First-principles data

Cs<sub>2</sub>SiTe<sub>2</sub>Se [C2/m] | hybrid DFT (HSE06) | calculated band gap: 2.53 eV
Ca4Al6O12S [I-43m] | hybrid DFT (HSE06) | calculated band gap: 4.96 eV
GaZnPtRh [F-43m] | DFT (r2SCAN) | calculated band gap: 0.00 eV
Ni2Co(PO4)2 [P21] | r²SCAN+U | calculated band gap: 3.65 eV
In<sub>5</sub>CoYb [P4/mmm] | DFT (r2SCAN) | calculated band gap: 0.00 eV; vs measured: band gap = 0 eV (a metal, no gap)
C20H20CoN2O8 [P-1] | hybrid DFT (HSE06) | calculated band gap: 2.63 eV
RhKTe<sub>2</sub> [P-3m1] | r²SCAN+rVV10 | calculated band gap: 0.68 eV
VSc<sub>2</sub>Tl<sub>3</sub>S<sub>6</sub> [C2/m] | hybrid DFT (HSE06) | calculated band gap: 1.03 eV
C10H12BrNO3S [P21] | hybrid DFT (HSE06) | calculated band gap: 4.60 eV
Fe<sub>2</sub>Ra<sub>2</sub>O<sub>5</sub> [P4/mmm] | r²SCAN+U | calculated band gap: 1.43 eV
C5H5AgN2O2 [P21/c, no. 14] | hybrid DFT (HSE06) | calculated band gap: 5.07 eV
Cd<sub>3</sub>Y [Fm-3m] | DFT (r2SCAN) | calculated band gap: 0.00 eV